DFT results

According to r2SCAN, YSc<sub>2</sub>Si<sub>4</sub> in Immm has a volume of 18 Å³ per atom.
According to r²SCAN+rVV10, Ca<sub>16</sub>LuBi<sub>31</sub>O<sub>64</sub> in Cm has a volume of 17 Å³ per atom.
According to r2SCAN, SrWO4 in P4/nbm has a volume of 15 Å³ per atom.
According to r²SCAN+rVV10, ordered BiTe<sub>0.5</sub>S<sub>2.5</sub> in P2<sub>1</sub>/m has a volume of 28 Å³ per atom.
At the r2SCAN level, K<sub>2</sub>SnSe<sub>3</sub> in P2<sub>1</sub>/c shows a volume of 35 Å³ per atom.
According to r²SCAN+rVV10, HgInAlS<sub>4</sub> in I-4 has a volume of 24 Å³ per atom.
According to r2SCAN, YHfN2 in R-3m has a volume of 13 Å³ per atom.
At the r²SCAN+rVV10 level, In<sub>5</sub>Bi<sub>2</sub>Te in I4/mcm shows a volume of 28 Å³ per atom.
At the PBEsol level, Sc<sub>3</sub>P<sub>2</sub>S in Immm shows a volume of 18 Å³ per atom.
According to r²SCAN+rVV10, CuSbS<sub>3</sub> in P2<sub>1</sub>/c has a volume of 23 Å³ per atom.
At the B3LYP level, Si<sub>16</sub>OS<sub>31</sub> in C2 shows a volume of 24 Å³ per atom.
According to r2SCAN, ReAl<sub>6</sub> in Cmcm has a volume of 16 Å³ per atom.
At the r2SCAN level, Zr<sub>20</sub>Si<sub>16</sub>C in P1 (no spin) shows a volume of 18 Å³ per atom.
At the r2SCAN level, NiAuIn<sub>2</sub> in P-3m1 shows a volume of 20 Å³ per atom.
According to r²SCAN+rVV10, Ag<sub>2</sub>Bi<sub>4</sub>Te<sub>7</sub> in R-3m has a volume of 32 Å³ per atom.
At the r2SCAN level, Sc<sub>3</sub>ReO in Cmcm shows a volume of 16 Å³ per atom.
At the r2SCAN level, Ag<sub>2</sub>MgGeSe<sub>2</sub>S<sub>2</sub> in C2 shows a volume of 24 Å³ per atom.
At the r2SCAN level, LiTi<sub>4</sub>N<sub>5</sub> in I4/m shows a volume of 9 Å³ per atom.
At the r2SCAN level, Nb5In2 in C2/m shows a volume of 19 Å³ per atom.
According to r2SCAN, YS2 in C2/m has a volume of 23 Å³ per atom.
According to r2SCAN, Zr<sub>2</sub>Cu<sub>2</sub>Si<sub>3</sub> in P4/nmm has a volume of 16 Å³ per atom.
According to HSE06, bastnäsite-type Y(CO<sub>3</sub>)F has a volume of 10 Å³ per atom.
At the r2SCAN level, BaZr(BO3)2 in R-3c shows a volume of 13 Å³ per atom. When BaZr(BO3)2 (R3c) is measured, the volume is 13.07 Å³/atom (diffraction).
According to r²SCAN+rVV10, ZrIn<sub>15</sub>As<sub>16</sub> in I-42m has a volume of 28 Å³ per atom.